[r2SCAN meta-GGA] NbPt2 [Immm], +1% uniaxial strain along [010]: maximum first-shell bond length around niobium = 2.844 Å, average strain perpendicular to the loading direction = -0.384 %
[r2SCAN+D3(BJ)-ATM] Sc2ZnGeO6 [No. 146]: calculated band gap = 4.1 eV
[GGA-PBEsol] MnFePtGa [F-43m]: bulk modulus B = 214 GPa
[GGA-PBEsol] sphalerite-type CdTe: V/N = 34 A^3/atom; vs expt.: volume 34.01 Å³/atom (diffraction)
[MGGAC] LiAgSe [No. 67], at the lattice parameters of LiAgS: calculated direct band gap = 2.622 eV
[GGA-PBEsol] CdInPSe [No. 160], ε_[0001] = -4.5%, uniaxial: strain energy per atom = 14.12 meV atom⁻¹, uniaxial stress (tension positive) = -3.604 GPa
[GGA-PBEsol] LaYO4 [No. 1], +4.5% (010) biaxial strain, out-of-plane dimension fixed: static relative permittivity = 23
[r2SCAN meta-GGA] Rb2AuCl [Cmcm], +2.4% uniaxial strain along [010]: calculated direct band gap = 0.663 eV
[PET-OMAD-S (machine-learned potential)] Ni2AuSn [No. 225]: bulk modulus B = 163 GPa
[HSE06 hybrid DFT] Li2CsCl3 [No. 71], at the lattice parameters of Li2TlCl3: calculated band gap = 6.8 eV
[vdW-DF3-opt2] TiNbSe4 [No. 10]: electronic density of states near the Fermi level (within about 0.2 eV) = 0.505 states/eV per atom
[r2SCAN meta-GGA] CsSc2F7 [No. 65]: calculated band gap = 6.2 eV
[r2SCAN meta-GGA] SrVF6 [No. 166], -1% (11-20) biaxial strain: lowest zone-center optical phonon frequency (negative if imaginary) = -42.13 1/cm
[HSE06 hybrid DFT] LaRu2P2 [No. 139]: E_f = -1.2 eV/atom
[PET-OMAD-S (machine-learned potential)] ZrV3C4 [No. 221] (remark: without LO-TO splitting): maximum zone-center phonon frequency (no LO-TO splitting) = 797 1/cm
[GGA-PBEsol] LiBaSH [No. 129] (remark: doubtful: two programs disagree under PBEsol): static relative permittivity = 36
[PET-OMAD-S (machine-learned potential)] Cu2ZnBr4 [P-42m]: V/N = 24 A^3/atom
[r2SCAN meta-GGA] K2SrIn [No. 123]: V/N = 51 A^3/atom
[r2SCAN meta-GGA] KMgAgTe2 [No. 119]: max. Γ phonon freq. (computed cell) = 253.7 1/cm
[BEEF-vdW] SrPtGe2 [No. 166]: calculated band gap = 0.0 eV
[MN15] MgAl2GeN4 [I-42m], +3% biaxial strain in the (100) plane, other dimensions held: calculated direct band gap = 5.891 eV
[r2SCAN meta-GGA] BeZnTe2 [No. 122]: m_e* = 0.35 m_0
[BEEF-vdW] ordered TiS0.5Se1.5 [No. 6], ε_[100] = -1.5%, uniaxial: V/N = 23 A^3/atom
[AM05] SnCuGe [No. 216]: Hill-averaged shear modulus G_H = 11.42 GPa, modulus of elasticity (Hill average) = 32.85 GPa, c11 = 127.3 GPa, c12 = 70.31 GPa, c44 = 5.51 GPa, Poisson's ratio (Hill) = 0.439
[HISS] Hf2TiAg [No. 123]: electronic density of states near the Fermi level (within about 0.2 eV) = 0.462 states/eV per atom, ⟨v_F⟩ = 3.146 10⁵ m/s
[GGA-PBEsol] ScGaAl2N4 [No. 6], 8 GPa: V/N = 11 A^3/atom
[r2SCAN meta-GGA] AlB4N5 [I-4m2], at 10 GPa (remark: without LO-TO splitting): maximum zone-center phonon frequency (no LO-TO splitting) = 1244 1/cm
[GGA-PBEsol] SrCa2N2 [No. 164]: bulk modulus B = 69 GPa
[r2SCAN meta-GGA] Li2LaS3 [No. 164]: calculated density = 3.280 g cm⁻³, ⟨d_NN⟩ = 2.721 Å, lattice parameter a = 4.178 Å, cell length c = 8.339 Å, ⟨d⟩ from the Li site to its 6 NNs = 2.769 Å
[HSEsol] Pt4BP [No. 123]: electronic density of states near the Fermi level (within about 0.2 eV) = 0.197 states/eV per atom
[v2-sregTM] LaAuS2 [No. 12] (remark: doubtful): hole effective mass m_h* harmonically averaged over directions = 1.064 m_0
[HSE06 hybrid DFT] Ba2Sc2P2N [I4/mmm]: calculated band gap = 0.0 eV